Computed values

According to PBE, a (010)-oriented surface of BiSb3S2Te4 in Cm (6.3 Å thin film) (remark: doubtful: the cells may differ in a second way, such as a distortion that only some of them made, so their differences needn't come from the stated change) has an electron affinity (EA) of 4.09 eV.
According to LDA, Ga substituting for Ge in GeCSi6 in R3 (1 in 4) (remark: doubtful: it includes the strain energy of another functional's geometry) has a substitution energy of 0.04 eV.
At the MS2 level, a nanosheet of ordered Hf0.5Zr0.5Se2 in P21/m (2-layer stack) shows an electron affinity (EA) of 5.21 eV.
According to PBEsol, a (001)-oriented surface of pyrite PtP2 (11.4 Å thin film) has a ⟨dNN⟩ of 2.239 angstrom, a vertical distance between the film's topmost and bottommost nuclei of 9.662 angstrom and a minimum distance between any two atoms of 2.179 angstrom.
Experiment gives HfN (Fm-3m) a = 4.52 Å (experimental value quoted from Structure Reports) and a density of 13.9 g/cm³ (cubic). At the PBE level, rocksalt HfN shows a cell length a of 4.542 angstrom, a density of 13.64 g cm⁻³, a ⟨dNN⟩ of 2.271 angstrom and a minimum distance between any two atoms of 2.271 angstrom.
According to HSE06@PBE, a neutral interstitial F atom in wolframite-type WZnO4 (supercell size: 24 atoms) has a calculated occupied-unoccupied gap of 2.842 eV, a total spin moment ms of the cell of 1 μ_B and a largest local spin magnetic moment μ_spin of 0.417 μ_B.
According to PBEsol, a (010)-oriented surface of Ga2AsN in Cm (5.3 Å thin film) has a ⟨dNN⟩ of 2.024 angstrom, a vertical distance between the film's topmost and bottommost nuclei of 4.522 angstrom and a minimum distance between any two atoms of 1.854 angstrom.
According to PBE+D3(BJ), TiPtSe3Te in Cm has a cell length a of 13.40 angstrom, a unit-cell edge length b of 3.624 angstrom, a cell parameter along the c axis of 6.119 angstrom, a density of 7.623 g cm⁻³, a ⟨dNN⟩ of 2.512 angstrom and a β angle of the conventional unit cell of 117.0 °.
At the r2SCAN level, Ga replacing Pb (site 2 of 2) in ordered PbGe2.5Si2.5 in P3m1 (substituted fraction x = 1/6) shows a D(E) averaged from about 0.4 eV below to about 0.4 eV above EF of 0.078 states/eV per atom.
According to r2SCAN, the (111) surface of Cs2TaCl6 in Fm-3m (6.1 Å film) has an E_vac − EF of 3.17 eV.
At the LDA level, a (100)-oriented surface of hafnium titanium nitride (HfTiN) in Pmn21 (6.2 Å thin film) shows an E_vac − EF of 2.92 eV.
According to r2SCAN, iron tantalum oxide (FeTaO4) in P21/c (remark: not the ground state) has an average volume per atom of 11.2 Å^3/atom.
According to r²SCAN+D3(BJ), a nanosheet of ordered Zr0.5Ti0.5Se2 in P2/m (layer number N = 1) (remark: doubtful) has a D(E) averaged from about 0.2 eV below to about 0.2 eV above EF of 0.112 states/eV per atom.
According to r2SCAN, a neutral O vacancy (next to 4 Mg and 2 Zn) in ordered Mg0.75Zn0.25O in Cmmm (relative to the pure elements, supercell of 32 atoms) (remark: doubtful: it includes the strain energy of another functional's geometry) has a defect formation enthalpy ΔHf of 6.05 eV.
Experimentally, Pt (Fm-3m) has a volume of 15.09 Å³/atom (diffraction). At the r2SCAN level, Pt shows an average volume per atom of 15.3 Å^3/atom.
At the PET-OMat-S (machine-learned potential) level, a (110)-oriented surface of cubic diamond (C) (d_slab = 10.1 Å, hydrogen termination) shows a surface energy γ relative to the bulk crystal and gas-phase H2 of -0.991 J/m².